First-principles data

## cubic strontium hafnate, uniaxial strain ε = -0.8% along [110]
DFT (PBE) results
remark: without LO-TO splitting
top zone-centre optical mode: 579 1/cm

## wurtzite indium arsenide, under biaxial strain of +1% in the (11-20) plane
DFT-LDA results
remark: without LO-TO splitting
top zone-centre optical mode: 217 1/cm
lab value: InAs (P63mc): highest zone-centre phonon = 217.2 cm⁻¹ (nanostructure, 78 K, Raman scattering)

## As5In8Sb3 [Pmm2, orthorhombic], Pmm2 site ordering, fraction of unlike pairs = 54%
PET-OMat-S (machine-learned potential) results
remark: without LO-TO splitting
top zone-centre optical mode: 199 1/cm

## AlBN2 [P3m1]
PET-OMAD-S (machine-learned potential) results
remark: without LO-TO splitting
top zone-centre optical mode: 1141 1/cm

## Ga2SSe, 2D slab
PET-MAD-S 1.6 (machine-learned potential) results
remark: without LO-TO splitting
top zone-centre optical mode: 349 1/cm

## HgSSeZn [Pmm2, orthorhombic]
DFT (PBEsol) results
remark: without LO-TO splitting
top zone-centre optical mode: 270 1/cm

## LaF3 (lanthanum fluoride) [Pnma, orthorhombic]
PET-OMat-S (machine-learned potential) results
remark: without LO-TO splitting
top zone-centre optical mode: 433 1/cm

## ZrN (zirconium nitride) [P63/mmc, hexagonal], +3% (0001) biaxial strain, out-of-plane dimension fixed
DFT-LDA results
remark: without LO-TO splitting
top zone-centre optical mode: 629 1/cm

## half-Heusler yttrium platinum bismuthide, under biaxial strain of -3% in the (111) plane
PET-OMat-S (machine-learned potential) results
remark: without LO-TO splitting
top zone-centre optical mode: 167 1/cm

## rutile-type tungsten dioxide
r2SCAN meta-GGA results
remark: without LO-TO splitting
top zone-centre optical mode: 722 1/cm

## AsIn3O6 [R3]
SevenNet-0 (machine-learned potential) results
remark: without LO-TO splitting
top zone-centre optical mode: 581 1/cm

## Ge2O6TiZr [P4mm, tetragonal]
SevenNet-l3i5 (machine-learned potential) results
remark: without LO-TO splitting
top zone-centre optical mode: 859 1/cm

## HfO6Pb2Ti [P4mm, tetragonal], P4mm starting geometry
DFT (PBE) results
remark: without LO-TO splitting
top zone-centre optical mode: 747 1/cm

## Cs4HfGeCl12 [R-3m]
PET-OMat-S (machine-learned potential) results
remark: without LO-TO splitting
top zone-centre optical mode: 315 1/cm

## Ge3Sb4 [I-43d, cubic]
SevenNet-l3i5 (machine-learned potential) results
remark: without LO-TO splitting
top zone-centre optical mode: 197 1/cm

## CO6Si2 [C2, monoclinic]
MACE-MPA-0 (machine-learned potential) results
remark: without LO-TO splitting
top zone-centre optical mode: 1142 1/cm

## WPt2 [Immm]
DFT (PBEsol) results
remark: without LO-TO splitting
top zone-centre optical mode: 190 1/cm

## GeSi3 [P-4m2, tetragonal], under biaxial strain of +1.2% in the (100) plane
r2SCAN meta-GGA results
remark: without LO-TO splitting
top zone-centre optical mode: 488 1/cm
lab value: Si0.75Ge0.25 (diamond-type random alloy, Fd-3m): highest zone-centre phonon = 502 cm⁻¹ (film, 300 K, Raman scattering)

## Ge3Si [P-6m2, hexagonal]
MACE-MPA-0 (machine-learned potential) results
remark: without LO-TO splitting
top zone-centre optical mode: 392 1/cm

## Zr2CN [P4/mmm], -3% uniaxial strain along [001]
DFT (PBEsol) results
remark: without LO-TO splitting
top zone-centre optical mode: 603 1/cm

## SnO [Pmn21], -2% biaxial strain in the (010) plane
r²SCAN+rVV10 results
remark: without LO-TO splitting
top zone-centre optical mode: 524 1/cm

## Co2Ni5Pt [Cmmm, orthorhombic]
MACE-MPA-0 (machine-learned potential) results
remark: without LO-TO splitting
top zone-centre optical mode: 252 1/cm

## AsGa2In2Sb3 [Cm, monoclinic]
PET-OMat-S+D3(BJ) (machine-learned potential) results
remark: without LO-TO splitting
top zone-centre optical mode: 229 1/cm

## Co2Fe3Pd [P4/mmm, tetragonal]
PET-OMat-S (machine-learned potential) results
remark: without LO-TO splitting
top zone-centre optical mode: 260 1/cm

## AlAsBiGa [Pmm2, orthorhombic]
PET-OMAD-S (machine-learned potential) results
remark: without LO-TO splitting
top zone-centre optical mode: 315 1/cm

## LiNiAsO4 [I-4]
PET-OMat-S (machine-learned potential) results
remark: without LO-TO splitting
top zone-centre optical mode: 764 1/cm

## CoMnPd6 [P4/mmm, tetragonal]
MACE-MPA-0 (machine-learned potential) results
remark: without LO-TO splitting
top zone-centre optical mode: 201 1/cm

## NaInO2 [R-3m]
DFT (PBEsol) results
remark: without LO-TO splitting
top zone-centre optical mode: 532 1/cm

## CoRhRuTa [Pmmm, orthorhombic], uniaxial strain ε = +1.5% along [010]
DFT (PBEsol) results
remark: without LO-TO splitting
top zone-centre optical mode: 229 1/cm

## 4H-zinc sulphide, under biaxial strain of +2.4% in the (0001) plane
DFT (PBE) results
remark: without LO-TO splitting
top zone-centre optical mode: 317 1/cm
lab value: unstrained ZnS (F-43m): highest zone-centre phonon = 277 cm⁻¹ (Raman scattering at room temperature)

## C2PbV4Zn [P-6m2, hexagonal]
MACE-MPA-0 (machine-learned potential) results
remark: without LO-TO splitting
top zone-centre optical mode: 546 1/cm

## As6BIn3Y2 [Cm, monoclinic]
PET-OMat-S (machine-learned potential) results
remark: without LO-TO splitting
top zone-centre optical mode: 567 1/cm